{"formula": "ordered Cs0.75Na0.25Pb", "sg": "No. 63", "xc": "r²SCAN", "enthalpy of formation [eV/atom]": -0.40}
{"formula": "rock-salt CsF", "sg": "No. 225", "expt.": "bulk modulus 25 GPa (295 K, average of room-temperature measurements in Landolt-Börnstein)", "xc": "r²SCAN", "compression modulus [GPa]": 26}
{"formula": "K2NiF4-type Ca2GeO4", "xc": "HSE06", "calculated band-gap energy [eV]": 5.09}
{"formula": "AgMgGaF6", "sg": "Imma", "xc": "r²SCAN", "theoretical density [g/cm^3]": 3.99, "energy relative to competing phases [meV atom⁻¹]": 24, "E_coh [eV/atom]": 4.23}
{"formula": "bismuth cobalt oxide (Bi2CoO5)", "sg": "No. 36", "xc": "r2SCAN+U", "net magnetic moment μ [Bohr magnetons per atom]": 0.00}
{"formula": "LaAlSi", "sg": "P-6m2", "xc": "r²SCAN", "theoretical density [g/cm^3]": 4.64, "energy relative to competing phases [meV atom⁻¹]": 13, "E_coh [eV/atom]": 4.80, "density of states at the Fermi level [per eV per atom]": 0.23}
{"formula": "CsCuF4", "sg": "I4/mcm", "xc": "r2SCAN+rVV10", "net magnetic moment μ [Bohr magnetons per atom]": 0.00}
{"formula": "BeClF", "sg": "No. 33", "xc": "AFQMC on cohesion (with the RPA's size correction)", "AFQMC cohesive energy [eV/atom]": 4.51, "correlation fraction of the cohesive energy (E_coh^corr/E_coh) [%]": 21}